rSCAN gives AuTaF6 (R-3) a calculated Eg^dir of 2.411 eV.

Experiment gives unstrained TiO2 (anatase, I41/amd) a smallest direct gap of 3.5 eV. GW (G0W0@PBE) gives anatase (TiO2) (under biaxial strain of -2% in the (001) plane) a calculated Eg^dir of 4.149 eV.

hybrid DFT (HSE06) gives CdMg5S5Se (P3m1) a calculated Eg^dir of 3.336 eV and a hole eff. mass (directional harmonic avg.) of 0.730 m₀.

hybrid DFT (HSE06) predicts that TlHF2 (P63/mmc) has a calculated Eg^dir of 5.640 eV, a hole eff. mass (directional harmonic avg.) of 2.882 m₀, a Hill-averaged shear modulus GH of 3.59 GPa, an E_Hill of 10.17 GPa, an elastic modulus C11 of 25.28 GPa and an elastic modulus C12 of 16.20 GPa.

DFT (PBEsol) predicts that Li7VO6 (R3) has a calculated Eg^dir of 1.918 eV.

hybrid DFT (HSE06) predicts that KLaO2 (P63/mmc) has a calculated Eg^dir of 5.309 eV.

hybrid DFT (HSE06) predicts that Ca3MgMo4O16 (C2) has a calculated Eg^dir of 4.207 eV.

DFT (LDA) predicts that CaMgTi4O10 (Amm2) (uniaxially strained by +0.5% along [001]) has a calculated Eg^dir of 2.816 eV.

DFT (LDA) predicts that Al3SbO7 (R3m) has a calculated Eg^dir of 2.314 eV.

As measured, MgWO4 (P2/c) has an optical gap of 4.17 eV (at an unstated temperature, by ultraviolet–visible spectroscopy, on a sample made by solid-state reaction). DFT (PBEsol) predicts that wolframite-type MgWO4 (P2/c) ((001)-plane biaxial strain: +1%, cell clamped out of plane) has a calculated Eg^dir of 3.388 eV.

hybrid DFT (HSE06) predicts that Al2SbBi (P-4m2) has a calculated Eg^dir of 1.152 eV.

WC predicts that Li5PTe (P4/mmm) (lattice fixed to that of Li5PSe) has a calculated Eg^dir of 1.638 eV.

r²SCAN0 gives Cu2CdSiTe4 (Ama2) a calculated Eg^dir of 2.070 eV.

DFT (PBEsol) predicts that CuInSi2O6 (R3) (+1% biaxial strain in the (0001) plane) has a calculated Eg^dir of 0.428 eV.

hybrid DFT (HSE06) gives LiIn3P2Te2 (P-4m2) a calculated Eg^dir of 1.623 eV.

DFT (PBEsol) gives ordered GaP0.75As0.25 (R3m) a calculated Eg^dir of 1.224 eV.

HSE06+D3 gives C2N4O4Te3 (C2/c) (at 1.5 GPa) a calculated Eg^dir of 1.128 eV.

DFT (PBEsol) predicts that Hf2Zr2TiO10 (R3m) has a calculated Eg^dir of 2.088 eV.

Measurements on unstrained CuAlSe2 (chalcopyrite, I-42d) find a band gap of 2.65 eV (110 K, direct). hybrid DFT (HSE06) gives chalcopyrite CuAlSe2 (I-42d) (+3% biaxial strain in the (100) plane, other dimensions held) a calculated Eg^dir of 2.051 eV, a hole eff. mass (directional harmonic avg.) of 0.500 m₀, an E_strain of 16.03 meV atom⁻¹ and an average in-plane stress (tensile positive) of 3.792 GPa.

HSE06+D3(BJ) gives C22H18O2 (P-1) (at a pressure of 1 GPa) (remark: doubtful: the cell isn't fully relaxed) a calculated Eg^dir of 3.176 eV and a hole eff. mass (directional harmonic avg.) of 3.458 m₀.

hybrid DFT (HSE06) gives MgZn4Se2Te3 (R3m) (-1% uniaxial strain along [11-20]) a calculated Eg^dir of 1.573 eV.

MVS predicts that C18H10F2N2 (P21/c) has a calculated Eg^dir of 2.399 eV.

hybrid DFT (HSE06) gives HfAl2F8 (C2/m) (+1% biaxial strain in the (010) plane) a calculated Eg^dir of 4.028 eV, a hole eff. mass (directional harmonic avg.) of 1.987 m₀, an E_strain of 0.837 meV atom⁻¹ and an average in-plane stress (tensile positive) of 1.582 GPa.

hybrid DFT (HSE06) predicts that CdScPS (R3m) has a calculated Eg^dir of 3.095 eV, a Hill-averaged shear modulus GH of 14.84 GPa, an E_Hill of 41.25 GPa, an elastic modulus C11 of 83.95 GPa, an elastic modulus C12 of 50.74 GPa and an elastic modulus C13 of 48.82 GPa.

Experimentally, unstrained SnSe (orthorhombic, Pnma) has a smallest direct gap of 1.2 eV (300 K). hybrid DFT (HSE06) predicts that orthorhombic SnSe (Pnma) (uniaxially strained by -0.75% along [001]) has a calculated Eg^dir of 1.394 eV.

hybrid DFT (HSE06) predicts that Cs2InBiBr6 (Fm-3m) has a calculated Eg^dir of 1.351 eV and a hole eff. mass (directional harmonic avg.) of 0.111 m₀.

hybrid DFT (HSE06) predicts that AlIn2GaP3Sb (Pm) (+0.8% biaxial strain in the (001) plane) has a calculated Eg^dir of 1.096 eV, an E_strain of 1.499 meV atom⁻¹ and an average in-plane stress (tensile positive) of 1.186 GPa.

hybrid DFT (HSE06) gives YNbSe4 (I41/a) (at 4 GPa) a calculated Eg^dir of 1.059 eV.

hybrid DFT (HSE06) predicts that YIn2BiTe4 (P2/m) (remark: doubtful: the gap is so narrow that the bands may be crossed or inverted) has a calculated Eg^dir of 0.835 eV.

DFT (r2SCAN) gives ordered CsCuCdSe1.5S0.5 (Cm) (uniaxially strained by +1.5% along [100]) a calculated Eg^dir of 2.326 eV.

In the lab, unstrained AgGaO2 (β, Pna21) shows a band gap of 2.1 eV. TASK predicts that α-AgGaO2 (R-3m) (uniaxially strained by +0.8% along [0001]) has a calculated Eg^dir of 2.841 eV.

LDA+U gives MgSc2SiO6 (P-6m2) a calculated Eg^dir of 2.329 eV.